Simulation summary

formula & space group & case & theory & remark & result & measured \\
\hline
SrBaF₄ & P4/nmm, No. 129 & - & LDA & - & calculated band-gap energy 6.7 eV & - \\
Zn₃MgO₄ & P3m1, No. 156 & under biaxial strain of +1% in the (11-20) plane & HSE06@PBE & - & calculated band-gap energy 2.9 eV & Mg0.25Zn0.75O (alloy, wurtzite, P63mc): band gap = 3.8 eV (film, 300 K, optical absorption) \\
CoWAs & P4/nmm, No. 129 & - & PBE & - & electronic density of states near the Fermi level (within about 0.2 eV) 0.875 states/eV per atom; spin polarisation near the Fermi level 10.24 %; maximum site-projected spin moment 0.262 μ_B & - \\
hexagonal WC & P-6m2 & -0.5% biaxial strain in the (0001) plane & r²SCAN & - & electronic density of states near the Fermi level (within about 0.2 eV) 0.127 states/eV per atom; energy difference ΔE with respect to the unstrained lattice 1.525 meV atom⁻¹; average in-plane normal stress (+ tensile, − compressive) -4.678 GPa & - \\
tin dioxide (SnO₂) & P4₂/nmc, No. 137 & - & RPBE & - & mean atomic volume 12 Å³ per atom & SnO2 (P42/mnm): volume = 11.97 Å³/atom (diffraction) \\
ReMoP₂Cl₂ & P-6m2, No. 187 & at 3 GPa & LAK & - & electronic density of states near the Fermi level (within about 0.2 eV) 0.656 states/eV per atom & - \\
Zn₇S₄Se₃ & R3m, No. 160 & under biaxial strain of -0.75% in the (0001) plane & PBEsol & - & mean atomic volume 20 Å³ per atom & - \\
SnGeO₂ & - & atomically thin sheet & PBE & doubtful & electron affinity (EA) 3.5 eV & - \\